First-principles data

tetragonal HfZrN2 in P4/mmm, No. 123 was studied in DFT-PBE (remark: without LO-TO splitting), where its highest optical phonon frequency at Γ equals 502 1/cm.
monoclinic TiSi3O8 in P2/m, No. 10 was studied in DFT-PBE, where its computed VBM–CBM gap equals 1.21 eV.
PdCo3 in R-3m was studied in DFT-PBE, where its average volume per atom equals 12.2 A^3/atom.
Within WC, LiRhIn2 in Fm-3m is found to have a formation enthalpy of -0.45 eV/atom.
Within GW (G₀W₀@PBE), zinc-blende boron nitride (at 3 GPa) (remark: doubtful: the pseudopotential, basis or grid may have caused an error) is found to have a computed E_g^dir of 10.90 eV. Experiment gives BN (hexagonal (h-BN), P63/mmc) a smallest direct gap of 6.4 eV (film, 300 K, photocurrent spectroscopy).
Within DFT-PBE, tetragonal Sn2ZrHfO6 in P4/mmm, No. 123 is found to have a computed VBM–CBM gap of 1.79 eV.
rhombohedral Sc5Al3N8 in R-3m, No. 166 (at 4 GPa) was studied in DFT-r2SCAN, where its a-axis lattice constant equals 3.061 Å, its length of lattice vector c equals 59.64 Å, its D_calc equals 4.300 g/cm³, its mean NN distance equals 2.140 Å, its minimum first-shell distance around N equals 2.090 Å and its longest N–neighbour distance in the first coordination sphere equals 2.205 Å.
Within DFT-PBEsol, rhombohedral TiSiC2 in R3m, No. 160 (+2% biaxial strain in the (0001) plane, other dimensions held) (remark: doubtful) is found to have a CBM effective mass of 0.99 m₀.
rhombohedral ZnInPS in R3m, No. 160 was studied in PET-OMAD-S (machine-learned potential), where its elastic modulus C44 equals 25.84 GPa.
Within MS2, tetragonal HfSnO4 in I41/a, No. 88 is found to have a CBM effective mass of 0.37 m₀.
Within DFT (LDA), a sheet of GeS is found to have a mean NN distance of 2.400 Å, a vertical height h between the lowest and highest atoms of 2.410 Å, an a-axis lattice constant of 3.546 Å, a b-axis lattice constant of 10.16 Å and a ⟨d_NN⟩ (S site, 3-fold coordination) of 2.419 Å.
chalcopyrite zinc tin arsenide was studied in DFT-PBEsol, where its a-axis lattice constant equals 5.845 Å, its length of lattice vector c equals 11.75 Å, its D_calc equals 5.527 g/cm³, its mean NN distance equals 2.495 Å and its shortest Sn nearest-neighbor distance equals 2.624 Å. Experimentally, it has a = 5.851, c = 11.704 Å (chalcopyrite, 298 K) and a density of 5.53 g/cm³ (298 K, pycnometry).
trigonal CdZnSSe in P3m1, No. 156 (-1.5% biaxial strain in the (11-20) plane) was studied in DFT-r2SCAN, where its CBM effective mass equals 0.14 m₀.
NiCdBi8 in C222 was studied in LDA (VWN), where its electronic DOS in a window of about ±0.2 eV centered on the Fermi energy equals 0.549 states/eV per atom.
monoclinic SnGeSi in C2/m, No. 12 was studied in GFN1-xTB (tight binding), where its average volume per atom equals 25.7 A^3/atom.
A sheet of LaOBiS2 was studied in DFT (LDA), where its computed E_g^dir equals 0.834 eV.
Within PET-OMat-S+D3(BJ) (machine-learned potential), orthorhombic HfPtSi in Pnma, No. 62 (+1.5% uniaxial strain along [001]) is found to have an average volume per atom of 15.8 A^3/atom. In experiments on unstrained HfPtSi (Pnma), the volume is 15.91 Å³/atom (diffraction).
cubic TiMo in Pm-3m, No. 221 was studied in DFT-r2SCAN, where its D_calc equals 7.586 g/cm³, its mean NN distance equals 2.734 Å, its a-axis lattice constant equals 3.158 Å and its shortest Mo nearest-neighbor distance equals 2.734 Å.
Within DFT-PBEsol, orthorhombic CsPbBr3 (cesium lead tribromide) in Amm2, No. 38 (+2.4% uniaxial strain along [010], other dimensions held) is found to have a mean NN distance of 3.122 Å, a minimum first-shell distance around Br of 2.959 Å and a longest Br–neighbour distance in the first coordination sphere of 3.025 Å.
cubic ZrO2 in Fm-3m (at 16 GPa) was studied in DFT-r2SCAN, where its computed E_g^dir equals 4.484 eV. As measured, ZrO2 (monoclinic, P21/c) at ambient pressure has a smallest direct gap of 5.3 eV (electron energy loss spectroscopy).
Within PBE+D3, trigonal Ge3N4 (germanium(IV) nitride) in P31c, No. 159 is found to have a computed VBM–CBM gap of 2.31 eV.
orthorhombic InS (indium monosulfide) in Pnnm, No. 58 was studied in MACE-MPA-0 (machine-learned potential) (remark: doubtful: it relaxed to a cell whose proportions differ from the given one's by over 8%), where its Hill shear modulus equals 16.12 GPa, its Young's modulus (Voigt–Reuss–Hill average) equals 40.97 GPa, its VRH Poisson's ratio equals 0.271, its isotropic aggregate V_P equals 3.237 km s⁻¹, its transverse acoustic velocity v_T in polycrystalline form equals 1.815 km s⁻¹ and its θ_D^el equals 205.9 K.
Within DFT-PBEsol, monoclinic Ba3CdF8 in Pm, No. 6 (remark: doubtful) is found to have a directionally averaged hole effective mass (harmonic mean) of 4.577 m₀.
Within PBE+D3(BJ), trigonal VSeTe in P-3m1, No. 164 (P-3m1 order with 10% unlike pairs) is found to have an electronic DOS in a window of about ±0.4 eV centered on the Fermi energy of 0.513 states/eV per atom, a degree of spin polarisation around E_F of -21.39 %, a largest local spin magnetic moment μ_spin of 0.857 μB and an energy difference ΔE with respect to the P-6m2 arrangement having 30% dissimilar-atom pairs of -17.62 meV atom⁻¹.